LDA run on wüstite (iron(II) oxide) finished: bulk modulus = 218 GPa [experiment: bulk modulus = 152 GPa (magnesiowustite, isothermal)]
PBEsol run on distorted inverse spinel lithium copper vanadate finished: electronic permittivity = 7.60
LDA run on EuMg2Sb2 (space group P-3m1) finished: volume = 27.3 Å³ per atom [experiment: volume = 29.49 Å³/atom (diffraction)]
B3LYP run on lutetium nickel borocarbide (space group I4/mmm) finished: elastic constant C33 = 262 GPa, elastic constant C44 = 58.7 GPa, elastic constant C66 = 109 GPa [experiment: C33 = 306.8 GPa (77 K, ultrasonic phase method), C44 = 59.7 GPa (77 K, ultrasonic phase method), C66 = 157.1 GPa (77 K, ultrasonic phase method)]
HSE06+D3 run on Mg7Si4O14(OH)2 (space group C2) finished: theoretical band gap = 6.65 eV
r2SCAN, harmonic run on hcp zinc (space group P6_3/mmc) (remark: without LO-TO splitting) finished: highest zone-center phonon frequency = 151 cm⁻¹ [experiment: highest zone-centre phonon = 4.57 THz (hcp, 80 K, Γ3+ mode)]
PBE run on B27-titanium monoboride finished: volume = 10.7 Å³ per atom [experiment: volume = 10.67 Å³/atom (diffraction)]
PBEsol run on calciotantite (CaTa4O11) (remark: of the electrons alone, at long wavelengths) finished: refractive index = 2.28, birefringence = 0.0738
HSEsol run on BaTiSi3O9 (space group P-6c2) finished: isotropic shear modulus = 63.8 GPa, isotropic Young's modulus = 164 GPa, isotropic Poisson's ratio = 0.283, elastic constant C11 = 202 GPa, elastic constant C12 = 71.6 GPa, elastic constant C13 = 88.0 GPa
HSE06 run on monoclinic lithium carbonate finished: formation energy = -1.97 eV per atom [experiment: formation enthalpy = -1215.9 kJ/mol (298 K)]
BEEF-vdW run on MgO (space group Fm-3m) finished: TO phonon at Γ = 363 cm⁻¹ [experiment: zone-centre TO phonon = 401 cm⁻¹ (cubic)]
PBE0 run on alpha-calcium silicon nitride, based on the r2SCAN crystal structure finished: theoretical least direct gap = 5.48 eV [experiment: optical gap = 4.5 eV (at an unstated temperature, by diffuse reflectance)]
vdW-DF-cx run on rock-salt LiCl (space group Fm-3m) finished: TO phonon at Γ = 216 cm⁻¹ [experiment: zone-centre TO phonon = 191 cm⁻¹ (table mostly at 300 K)]
r²SCAN run on sulvanite Cu3VS4 finished: lattice constant a = 5.377 Å [experiment: a = 5.391 Å (diffraction)]
PBEsol run on Hg3AsS4Cl (space group P63mc) finished: formation energy = -0.28 eV per atom
PBEsol run on Mn5Si3-type Y5Si3 finished: formation energy = -0.77 eV per atom